First-principles data

1. Cs2SnBrClI4 (I4mm), +1.5% biaxial strain in the (001) plane: r²SCAN average volume per atom 43.4 A^3/atom
2. GeBiSbSe<sub>4</sub> (#119), 8 GPa: PET-MAD-S 1.6 (machine-learned potential) average volume per atom 24.1 A^3/atom
3. ordered InP<sub>0.125</sub>As<sub>0.875</sub> (#146), under uniaxial strain of -0.75% in the [1-100] direction: PET-OMat-S+D3(BJ) (machine-learned potential) average volume per atom 25.4 A^3/atom
4. RbTe2Se6 (R-3m), at 2 GPa: rev-vdW-DF2 average volume per atom 32.9 A^3/atom
5. Co<sub>6</sub>HfZr<sub>2</sub>Si<sub>6</sub> (cobalt hafnium zirconium silicide) (#12), under uniaxial strain of +1.5% in the [100] direction: GGA-PBE average volume per atom 13.6 A^3/atom
6. BiNbO<sub>4</sub> (bismuth niobium oxide) (#65): GGA-PBEsol average volume per atom 14.0 A^3/atom [experiment: BiNbO4 (P-1): volume = 13.55 Å³/atom (diffraction)]
7. TaNbCo4 (F-43m), -1% uniaxial strain along [001]: GGA-PBEsol average volume per atom 12.2 A^3/atom
8. SnTeO4 (Cmmm), at 10 GPa: GGA-PBEsol average volume per atom 12.7 A^3/atom
9. 3R-MoS2 (R3m): rVV10 average volume per atom 18.5 A^3/atom [experiment: volume = 17.61 Å³/atom (diffraction)]
10. MgTi<sub>4</sub>O<sub>8</sub> (magnesium titanium oxide) (#166), +1.5% isotropic strain within the (0001) plane: rSCAN average volume per atom 11.4 A^3/atom
11. BaSi<sub>2</sub> (barium silicide) (#191): GGA-PBEsol average volume per atom 24.4 A^3/atom [experiment: volume = 26.87 Å³/atom (diffraction)]
12. Ta<sub>3</sub>Nb<sub>3</sub>V<sub>2</sub>N<sub>8</sub> (tantalum niobium vanadium nitride) (#156), -0.8% isotropic strain within the (0001) plane: MACE-MPA-0 (machine-learned potential) average volume per atom 10.3 A^3/atom
13. InGa<sub>5</sub>P<sub>6</sub> (indium gallium phosphide) (#8): GGA-PBEsol average volume per atom 20.9 A^3/atom
14. HfWO<sub>5</sub> (hafnium tungsten oxide) (#31), +1% isotropic strain within the (010) plane: PET-OMat-S (machine-learned potential) (remark: doubtful) average volume per atom 14.8 A^3/atom
15. zinc-blende GaAs (#216), +0.75% isotropic strain within the (110) plane: MACE-MPA-0 (machine-learned potential) average volume per atom 23.9 A^3/atom [experiment: unstrained GaAs (F-43m): volume = 22.59 Å³/atom (diffraction)]
16. Ga2TeSe (R3m): PET-OMAD-S+D3(BJ) (machine-learned potential) average volume per atom 25.3 A^3/atom